Simulation summary

Crystal & Symmetry & Case & Functional & Result & measured \\
\hline
In$_{2}$GaAlS$_{6}$ & R3 & - & r2SCAN & mass density 4.340 g/cm^3; average nearest-neighbor distance ⟨d$_{NN}$⟩ 2.421 Å; unit-cell parameter a 6.354 Å; lattice parameter c 17.03 Å; mean nearest-neighbour (NN) distance of gallium for a coordination number of 6 2.506 Å; mean nearest-neighbour (NN) distance of indium for a coordination number of 6 2.616 Å & - \\
scheelite-type ZrGeO$_{4}$ & - & neutral oxygen-site vacancy, 24-atom cell & PBE & calculated ε(lowest unoccupied) − ε(highest occupied) 2.674 eV & - \\
WMoSSe$_{3}$ & Cm & neutral antisite tungsten on the molybdenum sublattice (next to 3 S and 3 Se), 24-atom cell & PBE0@PBE & calculated largest energy gap near the Fermi level 1.959 eV; calculated ε(lowest unoccupied) − ε(highest occupied) 1.959 eV & - \\
GeSi$_{2}$N$_{4}$ & P2$_{1}$/m & (010) face, 4.4 Å film & PET-MAD-S 1.6+D3(BJ) (machine-learned potential) & E$_{surf}$ 3.04 J m-2 & - \\
Li$_{5}$TaO$_{5}$ & C2/m & tungsten-for-tantalum substitution, 1 in 6 & PBEsol & calculated largest energy gap near the Fermi level 3.112 eV; calculated ε(lowest unoccupied) − ε(highest occupied) 0.043 eV & - \\
In$_{2}$GaAsP$_{2}$ & Cc & (010) face, 6.2 Å film & r2SCAN & E$_{surf}$ 0.72 J m-2 & - \\
hcp Lu & - & - & PBEsol & calculated E$_{gap}$ 0.00 eV & band gap 0 eV (a metal, no gap) \\
In$_{2}$PSb & R3m & (11-20) face, 8.8 Å film & PBEsol & average nearest-neighbor distance ⟨d$_{NN}$⟩ 2.600 Å; height difference between the highest and lowest nuclei in the film 7.679 Å; shortest interatomic distance 2.523 Å & - \\